Simulation summary

At the PBEsol level, a nanosheet of AgAs2BiSe6 shows a conduction-band effective mass of 0.11 m_0.
When C14H14N4O6 (P-1) is measured, a = 3.671, b = 7.603, c = 12.478 Å (single crystal, 100 K, single-crystal X-ray diffraction, on the paper's own axes). At the r²SCAN+D3(BJ) level, C14H14N4O6 (space group P-1, No. 2) (remark: doubtful: two programs disagree under rVV10) shows an a-axis length of 3.637 angstrom.
According to PBEsol, Ga3PAsSb (space group P3m1) (P3m1 order with 8% unlike pairs) has a formation enthalpy of -0.22 eV atom⁻¹.
According to M06-HF, AgC2N3 (space group Pnma) has a computed bandgap energy of 10.57 eV.
According to PBEsol, Ni3AgSn3 (space group Cm, No. 8) has a formation enthalpy of -0.15 eV atom⁻¹.
At the PBEsol level, TaTi2Mo3 (space group I4/mmm, No. 139) shows an electronic DOS in a window of about ±0.4 eV centered on the Fermi energy of 1.294 states/eV per atom, a Hill-averaged shear modulus GH of 38.17 GPa, a VRH-averaged elastic modulus E of 107.8 GPa, an elastic constant C11 of 254.4 GPa, an elastic constant C12 of 195.7 GPa and an elastic constant C13 of 162.2 GPa.
According to HSE06, Hg4Sn2S3Te3 (space group P3m1, No. 156) has a computed bandgap energy of 0.00 eV.
According to PET-OMat-S (machine-learned potential), TiPtNi2Ge2 (space group P4mm, No. 99) has an elastic constant C44 of 45.12 GPa, a Voigt-Reuss-Hill Poisson ratio ν_VRH of 0.362, a longitudinal sound velocity vl (polycrystalline) of 4.786 km/s, a transverse wave speed cT in a polycrystalline solid of 2.225 km/s and a ΘD (elastic) of 308.7 K.
At the PBEsol level, CoGeO3 (space group R32) (spins ferromagnetic) shows a magnetization M of 0.60 μ_B/atom.
According to LDA, Co3GaAl2In (space group C2/m) (-4.5% biaxial strain in the (001) plane) has a magnetization M of 0.05 μ_B/atom.
Experiment gives HfFe2 (Fd-3m) a saturation moment per atom of 0.973 μB (MgCu2 type). According to HISS, HfFe2 (space group Fd-3m, No. 227) has a magnetization M of 1.32 μ_B/atom.
At the PBEsol level, Li2HgGeS2Se2 (space group Fmm2, No. 42) (+2% biaxial strain in the (001) plane, other dimensions held) shows a strain energy of 5.209 meV atom⁻¹ and an average in-plane stress (σxx + σyy)/2 (tensile > 0) of 1.778 GPa.
According to rev-vdW-DF2, GeI3 (space group R-3) (+1.5% biaxial strain in the (10-10) plane) has a V/N of 43.4 Å^3/atom.
According to PBE0-1/3, In3Al5PAs7 (space group Pm, No. 6) has a computed minimum direct energy gap of 3.100 eV and an optical transition energy (median) of 6.172 eV.
At the r²SCAN level, Fe4Pt2Au3 (space group Imm2, No. 44) shows a formation enthalpy of -0.03 eV atom⁻¹.
At the PET-OMAD-S (machine-learned potential) level, Ba3Be3As2PH3 (space group R3) (+2.4% biaxial strain in the (10-10) plane) shows a V/N of 18.1 Å^3/atom.